At the DFT-PBEsol level, zirconium tungstate (ZrW₂O₈) in P2₁3 shows an enthalpy of formation of -2.50 eV/atom.
According to QSGW, CsYZnSe₃ in Cmcm (using the r2SCAN-rVV10 relaxed structure) has a theoretical smallest direct band-gap energy E_g,dir of 4.38 eV. When CsYZnSe3 (Cmcm) is measured, the optical gap is 2.29 eV (orthorhombic, (001) face).
According to HSE06+D3, Bi2CdS4 in C2/m has a theoretical smallest direct band-gap energy E_g,dir of 2.09 eV.
According to r2SCAN0, inverse spinel cobalt gallate in Imma (after r2SCAN+U structural relaxation) has a theoretical smallest direct band-gap energy E_g,dir of 3.84 eV.
According to HSE06+D3, α-beryllium oxide (remark: the highest of several in any direction) has a zone-centre longitudinal optic mode frequency of 1142 cm⁻¹. In the lab, it shows a zone-centre LO phonon of 1095 cm⁻¹ (wurtzite (bromellite), A1).
According to MS2, CdI2-type cobalt(II) bromide has a bulk modulus of 14 GPa. Measurements on it find a bulk modulus of 24.9 GPa.
At the B3LYP level, α-sodium thiophosphate (remark: without LO-TO splitting) shows a top zone-centre optical mode of 550 cm⁻¹. Experimentally, it has a highest zone-centre phonon of 570 cm⁻¹ (powder, 100 K, Raman).
At the G0W0@HSE06 level, omeiite (OsAs₂) in Pnnm (using the r²SCAN-relaxed structure) shows a theoretical band gap of 1.10 eV. Measurements on it find a band gap of 0.9 eV (C18).
According to rev-vdW-DF2, CeSn3 in Pm-3m has an enthalpy of formation of -0.57 eV/atom. Experiment gives it a formation enthalpy of -234 kJ/mol (give or take 0.021, by direct calorimetry).
At the revPBE level, barium manganese fluoride (BaMnF₄) in Cmc2₁ shows a spin contribution to the Mn magnetic moment of 4.16 μ_B. Experiment gives it an ordered moment of 4.8 μB (for Mn, neutron diffraction).
At the PBE+U level, terbium vanadate (TbVO₄) in I4₁/amd shows an enthalpy of formation of -3.19 eV/atom.
At the DFT-r2SCAN level, beta-Ag₈SnSe₆ (remark: it relaxed far from the starting structure) shows a theoretical band gap of 0.37 eV. Experiment gives Ag8SnSe6 (Pmn21) a band gap of 0.83 eV (optical absorption edge).